Crystal	Symmetry	Case	Method	Remark	Highest zone-center phonon frequency [cm⁻¹]	lab value
Au1 Ir1 Ni1 Ta1	No. 119	-	MACE-MPA-0 (machine-learned potential)	without LO-TO splitting	181	-
Mo3 Nb4 Ni1	No. 47	-	DFT (PBEsol)	without LO-TO splitting	257	-
Cd3Zn3S4Te2	P3m1	-	Stillinger-Weber (force field)	without LO-TO splitting	438	-
Ti4Pt4Ge3Si	Pmm2	-	PET-OMat-S (machine-learned potential)	without LO-TO splitting	327	-
Cl4 S1 Sc4 Se3	No. 42	-1% equibiaxial strain in (001)	r²SCAN+D3(BJ)	without LO-TO splitting	336	-
Be6 S2 Se5 Zn1	No. 160	-	PET-OMAD-S (machine-learned potential)	without LO-TO splitting	608	-
Cu3 W1	No. 221	using the WRu3 cell parameters	r2SCAN meta-GGA	without LO-TO splitting	152	-
Ag4 Ca1 P2	No. 65	(001) in-plane biaxial strain of +1.6%, no out-of-plane cell relaxation	PET-MAD-S 1.6 (machine-learned potential)	without LO-TO splitting	332	-
Ba1 F6 Ti1	No. 166	-	r2SCAN meta-GGA	without LO-TO splitting	618	-
Cd1 Na1 Sb1	No. 129	-	PET-OMat-S (machine-learned potential)	without LO-TO splitting	139	-
MnGa2Se4	I-4	-2.4% biaxial strain in the (001) plane	HSE06 hybrid DFT	without LO-TO splitting	257	unstrained MnGa2Se4 (I-4): highest zone-centre phonon 255.3 cm⁻¹ (single crystal, 295 K, polarised Raman)
Ag5Mg	R32	-	DFT (PBEsol)	without LO-TO splitting	225	-